DFT results

crystal  symmetry  case  functional  remark  result  expt.
WAs$_{2}$  C2/m  Nb atom occupying a W lattice site, sublattice concentration 1/12  TM  doubtful: it includes the strain energy of another functional's geometry  substitution energy -1.43 eV  -
InP  -  (100) surface slab, ≈14 Å thick, P → Sb substitution at the outermost P sites  HSE06  -  calculated band gap 0.82 eV  -
Hf2Zn2Ga  Cmmm  (110) surface, 4.0 Å film  r²SCAN+SOC  -  density of states within about 0.2 eV of the Fermi level 0.722 states/eV per atom  -
AuIn2  Fm-3m  Rh substituting for In, 1 in 16  r2SCAN  -  lattice constant a 6.526 Å; mean distance from the doped site to its 4 nearest neighbours 2.857 Å; change in volume per atom -2.392 %  -
TaMoRh$_{3}$Co$_{3}$  P-6m2  neutral antisite Co on the Rh sublattice, 24-atom host supercell  r2SCAN  -  density of states within about 0.4 eV of the Fermi level 0.716 states/eV per atom; spin polarisation near the Fermi level -27.79 %; largest spin moment on one atom 1.367 μB  -
Heusler TaCo$_{2}$Al  -  Cu atom occupying an Al lattice site, sublattice concentration 1/8  r2SCAN  -  density of states within about 0.4 eV of the Fermi level 0.314 states/eV per atom; spin polarisation near the Fermi level 73.21 %; net spin moment of the cell 14 μB; largest spin moment on one atom 1.098 μB  -
La$_{6}$Sn$_{3}$O$_{2}$  I4/mmm  (101) surface plane, 4.8 Å thick film  PBEsol  -  calculated band gap 0.00 eV  -
Zr$_{2}$Sn  P6$_{3}$/mmc  Mo atom occupying a Zr lattice site (11-fold site), sublattice concentration 1/24  r2SCAN  -  lattice constant a 5.039 Å; lattice constant c 5.970 Å; mean distance from the doped site to its 11 nearest neighbours 3.063 Å; change in volume per atom -0.948 %  -
W$_{3}$MoS$_{4}$Se$_{2}$Te$_{2}$  P3m1  Cl atom occupying a S lattice site (site 4 of 4), sublattice concentration 1/16  r²SCAN+D3(BJ)-ATM  doubtful  net spin moment of the cell 0.023 μB; largest spin moment on one atom 0.034 μB  -
TaPtSe$_{2}$Te$_{2}$  P-3m1  As atom occupying a Se lattice site, sublattice concentration 1/8  LDA  -  density of states within about 0.4 eV of the Fermi level 0.412 states/eV per atom  -
CsCl$_{2}$  C2/m  (010) surface plane, 4.7 Å thick film  HSE03  -  ionization energy 6.71 eV  -
Mn2Ge  P63/mmc  -  PBEsol  -  magnetic moment 1.35 μB per atom  -
Ga$_{6}$Al$_{2}$P$_{3}$As$_{5}$  Pm  neutral antisite P on the As sublattice (site 2 of 5), 32 atoms per supercell, pure elements as reference  r2SCAN  -  formation energy -0.16 eV  -
Ti5Ta3N4  P4mm  W substituting for Ti (site 1 of 5), 1 in 20  WC  doubtful: it includes the strain energy of another functional's geometry  substitution energy 0.23 eV  -
TlCdCrCl$_{6}$  P312  neutral missing Cl atom, 27 atoms per supercell, pure elements as reference  HSE06  -  formation energy 1.70 eV  -
SrAuP  P-6m2  (11-20) surface plane, 4.3 Å thick film  r2SCAN  -  mean distance to the nearest neighbour 2.596 Å; distance between the film's outermost nuclei 2.197 Å; shortest distance between two atoms 2.382 Å  -
SnSi3  P1  neutral Sn vacancy (site 2 of 2), 32-atom cell  r2SCAN  -  mean outward shift of the defect site's first shell of neighbours -0.340 Å; largest shift of a host atom 0.525 Å  -
SrMg$_{2}$Zn$_{2}$In$_{2}$  R-3m  (11-20) surface plane, 6.9 Å thick film  HSE06  -  calculated band gap 0.00 eV  -
suredaite (PbSnS$_{3}$)  -  (010) surface plane, 7.8 Å thick film  LDA  -  ionization energy 6.18 eV  -
Sn2GeSiO8  Imm2  (100) surface, 9.7 Å film  HSE06  -  ionization energy 8.39 eV  -
double perovskite Sr$_{2}$YSbO$_{6}$  -  -  PBEsol  -  calculated smallest direct gap 4.032 eV  -
FeCo$_{2}$Pt  P4/mmm  neutral antisite Co on the Fe sublattice, 32 atoms per supercell, pure elements as reference  r²SCAN+rVV10  -  formation energy 0.26 eV  -
Ti$_{2}$RuB$_{2}$  P4/mbm  (100) surface plane, 8.7 Å thick film  PBEsol  -  work function 3.90 eV  -
4H-SnS$_{2}$  -  -  PBE0  -  calculated widest gap near the Fermi level 2.821 eV; calculated gap between filled and empty levels 2.821 eV  band gap 2.22 eV (4-layer polytype, optical absorption)